Calculations on triclinic LiV4O5 (space group P-1, No. 2) with r2SCAN+U yield an enthalpy of formation of -2.28 eV atom⁻¹. Calculations on CsTaTeO6 (space group Imma) with r²SCAN yield an enthalpy of formation of -2.17 eV atom⁻¹. As measured, UB2O6 (C2/c) has a formation enthalpy of -2543 kJ/mol (298.15 K, reaction calorimetry). Calculations on monoclinic UB2O6 (uranyl metaborate) (space group C2/c, No. 15) with r2SCAN+rVV10 yield an enthalpy of formation of -2.89 eV atom⁻¹. With r²SCAN, we obtain for orthorhombic Fe4O5 (space group Cmcm, No. 63) an enthalpy of formation of -1.50 eV atom⁻¹. With r²SCAN, we obtain for tetragonal AgIn5Se8 (space group P-42m, No. 111) an enthalpy of formation of -0.65 eV atom⁻¹. With r2SCAN+U+rVV10, we obtain for KAg8Mn4Cl24 (space group C2/m) an enthalpy of formation of -0.93 eV atom⁻¹. Calculations on tetragonal Ti2MoCu2 (space group I4/mmm, No. 139) with r²SCAN yield an enthalpy of formation of -0.16 eV atom⁻¹. Calculations on orthorhombic TiVO4 (space group Cmmm, No. 65) with r²SCAN yield an enthalpy of formation of -2.94 eV atom⁻¹. Calculations on monoclinic Li4CuCl5 (space group P2/m, No. 10) with GGA-PBEsol yield an enthalpy of formation of -1.58 eV atom⁻¹. With GGA-PBE, we obtain for L21 Rh2NiSn an enthalpy of formation of -0.23 eV atom⁻¹. With r2SCAN+U, we obtain for monoclinic Ba2CaMoO6 (space group C2/m, No. 12) an enthalpy of formation of -2.92 eV atom⁻¹. Calculations on Ra2BaCl6 (space group P-3m1) with r2SCAN0 yield an enthalpy of formation of -2.98 eV atom⁻¹. Calculations on monoclinic Rb2Al2H3 (space group C2/m, No. 12) with r²SCAN yield an enthalpy of formation of -0.18 eV atom⁻¹. Calculations on KNiCoF6 (space group P42/mmc) with r2SCAN+U yield an enthalpy of formation of -2.42 eV atom⁻¹. With r2SCAN+U, we obtain for Co2O3 (space group C2/m) an enthalpy of formation of -1.06 eV atom⁻¹. In the lab, NaF (Fm-3m) shows a formation enthalpy of -573.65 kJ/mol (298.15 K). Calculations on hexagonal NaF (sodium fluoride) (space group P63/mmc, No. 194) with GGA-PBE yield an enthalpy of formation of -2.67 eV atom⁻¹. With r²SCAN, we obtain for orthorhombic EuAu4Si2 (space group Cmmm, No. 65) an enthalpy of formation of -0.46 eV atom⁻¹. With r²SCAN, we obtain for hexagonal SrHgTl (space group P63mc, No. 186) an enthalpy of formation of -0.49 eV atom⁻¹. When SnO (P4/nmm) is measured, the formation enthalpy is -70.7 kcal/mol. Calculations on orthorhombic SnO (tin monoxide) (space group Pca21, No. 29) with r2SCAN+rVV10 yield an enthalpy of formation of -1.41 eV atom⁻¹. In experiments on ZnTe (F-43m), the formation enthalpy is -28.1 kcal/mol (298 K). Calculations on orthorhombic ZnTe (zinc telluride) (space group Cmcm, No. 63) with r2SCAN+rVV10 yield an enthalpy of formation of -0.26 eV atom⁻¹. With r²SCAN, we obtain for rhombohedral InPaF6 (space group R-3m, No. 166) an enthalpy of formation of -3.45 eV atom⁻¹. With r2SCAN+U, we obtain for SrMnO3 (space group P63mc) an enthalpy of formation of -2.50 eV atom⁻¹. Calculations on rhombohedral KTa(BO3)2 (space group R-3m, No. 166) with r²SCAN yield an enthalpy of formation of -2.77 eV atom⁻¹. With r²SCAN, we obtain for Cs4C5O11(CO3) (space group P1) an enthalpy of formation of -1.60 eV atom⁻¹.